DFT-PBEsol run on In2TeS in No. 46, +2.4% biaxial strain parallel to (001) finished: calculated bandgap = 0.0 eV
WC run on MoCs3O3Br3 in No. 146 finished: calculated bandgap = 2.7 eV
vdW-DF-cx run on PdHf2Si2 in No. 12, constrained to the Hf2CoSi2 lattice finished: calculated bandgap = 0.0 eV
DFT-PBEsol run on Mo7W5 in No. 10, +2% biaxial strain in (001), no Poisson relaxation finished: calculated bandgap = 0.0 eV
sX-LDA run on Ag3TeS3F in No. 160 finished: calculated bandgap = 2.2 eV
DFT-HSE06 run on Al5Co4Zr in No. 123 finished: calculated bandgap = 0.0 eV
AM05 run on PtSTe in No. 216 finished: calculated bandgap = 0.7 eV
evGW@r2SCAN run on Ge2S3H2 in No. 148, +1.5% biaxial strain in (0001), no Poisson relaxation finished: calculated bandgap = 5.3 eV
DFT-HSE06 run on TaRu7 in Fm-3m finished: calculated bandgap = 0.0 eV
SG4 run on CuSiP2 in I-42d finished: calculated bandgap = 0.0 eV
mTASK run on SnO in No. 31, shear strain of +6.75% between the [100] and [001] directions finished: calculated bandgap = 2.4 eV [experimental value: unstrained SnO (P4/nmm): band gap = 0.7 eV (indirect, approximate)]
DFT-HSE06 run on TaSrNO2 in No. 26, +2% strain along the [010] axis, no transverse cell relaxation finished: calculated bandgap = 2.4 eV [experimental value: unstrained TaSrNO2 (alloy, I4/mcm): band gap = 2.16 eV (diffuse reflectance)]